{"compound": "NbTa₄TiC₆", "space_group": "P3m1", "method": "rSCAN", "density of states within about 0.4 eV of the Fermi level [states/eV per atom]": 0.304}
{"compound": "CuLaMgP₂", "space_group": "P3m1", "method": "DFT (PBEsol)", "hole mass (harmonic mean over directions) [m_e]": 0.385, "shear modulus (Hill average) [GPa]": 45.13, "Young's modulus (Hill average) [GPa]": 114.6, "elastic constant C11 [GPa]": 152.7, "elastic constant C12 [GPa]": 46.67}
{"compound": "La2SbO2", "space_group": "I4/mmm", "method": "DFT (PBEsol)", "resistivity times mean free path, ρλ (along c) [10⁻¹⁶ Ω m²]": 9104}
{"compound": "BaCuAlSi2", "space_group": "I-4m2", "method": "DFT (r2SCAN)", "density of states within about 0.2 eV of the Fermi level [states/eV per atom]": 0.205}
{"compound": "ZnMgGeSe₄", "space_group": "I-4", "method": "PET-MAD-S 1.6 (machine-learned potential)", "volume [Å³/atom]": 26.0}
{"compound": "B₅P₂AsBi₂", "space_group": "C2", "method": "DFT (r2SCAN)", "mean distance from Bi to its 4 nearest neighbours [Å]": 2.336}
{"compound": "Hf₂CS MAX phase", "method": "SevenNet-l3i5 (machine-learned potential)", "formation energy [eV/atom]": -1.38}
{"compound": "CuRuHf₂", "space_group": "Fm-3m", "system": "-0.8% [110] uniaxial strain", "method": "DFT (r2SCAN)", "density of states within about 0.2 eV of the Fermi level [states/eV per atom]": 0.670, "mean Fermi velocity [10⁵ m/s]": 3.881, "energy relative to the unstrained cell [meV/atom]": 0.467, "uniaxial stress, positive in tension [GPa]": -1.132}
{"compound": "CuAu-I ordered In₀.₅Ga₀.₅As", "space_group": "P-4m2", "system": "+1% [001] uniaxial strain", "method": "DFT (r2SCAN)", "lattice constant a [Å]": 4.141, "lattice constant c [Å]": 5.977, "density [g/cm³]": 5.417, "mean distance to the nearest neighbour [Å]": 2.521, "shortest distance from In to its first shell of neighbours [Å]": 2.624, "longest distance from In to its first shell of neighbours [Å]": 2.624}
{"compound": "ScY₃O₆", "space_group": "R-3", "system": "+2% [11-20] uniaxial strain", "method": "HISS", "computed smallest direct gap [eV]": 7.003}
{"compound": "Ag₃Si", "space_group": "Cmmm", "method": "hybrid DFT (HSE06)", "remark": "doubtful: it includes the strain energy of another functional's geometry", "formation energy [eV/atom]": 0.23}
{"compound": "ordered CdSe₀.₂₅Te₀.₇₅", "space_group": "I-42m", "method": "DFT (r2SCAN)", "remark": "without LO-TO splitting", "highest zone-center phonon [cm-1]": 169}
{"compound": "GaZnTaGe", "space_group": "I-4m2", "method": "rMS-RPBEl", "volume [Å³/atom]": 15.6}
{"compound": "InNaGeF₆", "space_group": "P312", "system": "same cell size and shape as NaInSnF₆", "method": "hybrid DFT (HSE06)", "computed band gap [eV]": 5.02}
{"compound": "L12 Co₃Ta", "system": "+1.5% biaxial strain in (001), no Poisson relaxation", "method": "PET-MAD-S 1.6 (machine-learned potential)", "remark": "without LO-TO splitting", "highest zone-center phonon [cm-1]": 244}
{"compound": "BeLi₂GeSe₄", "space_group": "I-4", "method": "DFT (LDA)", "computed band gap [eV]": 1.87}
{"compound": "NiIr₂", "space_group": "Immm", "method": "DFT (PBEsol)", "transverse speed of sound in a polycrystal [km/s]": 3.017, "elastic Debye temperature [K]": 426.6}
{"compound": "CuTi", "space_group": "Pmma", "method": "DFT (r2SCAN)", "magnetic moment [μB/atom]": 0.41}
{"compound": "GaCu₆Ge", "space_group": "P-6m2", "method": "DFT (LDA)", "volume [Å³/atom]": 11.8}
{"compound": "Zn₂MgTe₃", "space_group": "P-3m1", "method": "DFT (PBEsol)", "bulk modulus [GPa]": 58}
{"compound": "CaF2-type Al₂Pt", "measured": "volume = 17.20 Å³/atom (diffraction)", "method": "vdW-DF-cx", "volume [Å³/atom]": 17.2}
{"compound": "ScIn₃O₆", "space_group": "R-3", "method": "r²SCAN+D3(BJ)", "electron effective mass [m_e]": 0.28}
{"compound": "Cu₂LaAsP", "space_group": "I4mm", "system": "same cell size and shape as LaRu₂AsP", "method": "DFT (PBEsol)", "density of states within about 0.2 eV of the Fermi level [states/eV per atom]": 0.368, "Drude plasma energy (mean over directions) [eV]": 4.506, "Drude plasma energy (in the basal plane) [eV]": 3.581, "Drude plasma energy (along c) [eV]": 5.939, "resistivity times mean free path, ρλ (mean over directions) [10⁻¹⁶ Ω m²]": 15.93, "resistivity times mean free path, ρλ (in the basal plane) [10⁻¹⁶ Ω m²]": 22.68}
{"compound": "YMn2Ge2", "space_group": "I4/mmm", "measured": "ordered moment = 2.95 μB (for Mn)", "method": "DFT (r2SCAN)", "density of states within about 0.2 eV of the Fermi level [states/eV per atom]": 0.518, "spin polarisation near the Fermi level [%]": -42.83, "largest spin moment on one atom [μB]": 3.787}
{"compound": "NbCoP", "space_group": "P-62m", "method": "DFT (PBEsol)", "volume [Å³/atom]": 12.5}
{"compound": "GaIn₂PAs₂", "space_group": "P3m1", "method": "PBEsol0", "computed smallest direct gap [eV]": 1.114}
{"compound": "Sc2InN3", "space_group": "P-3m1", "method": "DFT (r2SCAN)", "bulk modulus [GPa]": 204}
{"compound": "SnZn₂O₄", "space_group": "Pbam", "method": "PET-MAD-S 1.6+D3(BJ) (machine-learned potential)", "volume [Å³/atom]": 11.4}
{"compound": "Al₂Mg₆Ba", "space_group": "P4/mmm", "method": "DFT (PBEsol)", "density of states within about 0.2 eV of the Fermi level [states/eV per atom]": 0.417, "shear modulus (Hill average) [GPa]": 25.98, "Young's modulus (Hill average) [GPa]": 63.60, "elastic constant C11 [GPa]": 75.68, "elastic constant C12 [GPa]": 12.57, "elastic constant C13 [GPa]": 29.16}
{"compound": "IrRhZnGa", "space_group": "F-43m", "system": "+1.5% biaxial strain in the (110) plane", "method": "DFT (r2SCAN)", "lowest optical phonon at the zone centre (negative if imaginary) [cm⁻¹]": 152.8}
{"compound": "HgP₂", "space_group": "P6₃/mmc", "system": "at a pressure of 8 GPa", "method": "r²SCAN+D3(BJ)", "remark": "doubtful: it relaxed to a cell whose proportions differ from the given one's by over 8%", "lowest optical phonon at the zone centre (negative if imaginary) [cm⁻¹]": 28.91}
{"compound": "Ti2NbCN2", "space_group": "Imm2", "method": "LDA (VWN)", "density of states within about 0.2 eV of the Fermi level [states/eV per atom]": 0.375}